formula & symmetry & case & experiment & method & remark & result \\
\hline
TaCu$_3$Te$_3$Se & R3m & - & - & PBEsol & - & mean electron effective mass 0.95 m_e \\
stishovite (SiO$_2$) & - & (110) surface plane, 8.9 Å film & bulk SiO2 (P42/mnm): optical gap = 8.75 eV (single crystal, 290 K, optical absorption threshold) & HSE06@PBE & - & calculated band gap 5.58 eV \\
Al$_6$P$_5$As & R3 & - & - & PBE+D3(BJ) & doubtful: it includes the strain energy of another functional's geometry & formation energy -0.55 eV/atom \\
TiRhCl6 & C2 & - & - & LDA & - & largest spin moment on one atom 0.392 μB \\
ordered TiSi$_{0.625}$Ge$_{0.375}$ & P2/m & - & - & r²SCAN & - & density of states within about 0.4 eV of the Fermi level 0.527 states/eV per atom \\
Hg2TeSe & P-4m2 & - & - & PBEsol & - & energy of mixing from HgTe and HgSe in the F-43m structure 10.74 meV/atom \\
Ti$_2$CN & R$\bar{3}$m & O dopant on a C site (O$_\text{C}$), 25% O & - & PBEsol & - & lattice constant a 3.002 Å; lattice constant c 14.67 Å; mean distance from the doped site to its 6 nearest neighbours 2.175 Å; change in volume per atom -0.497 % \\
NiAl3 & Pnma & (010) surface, 11.0 Å film & - & r²SCAN & - & work function 3.88 eV \\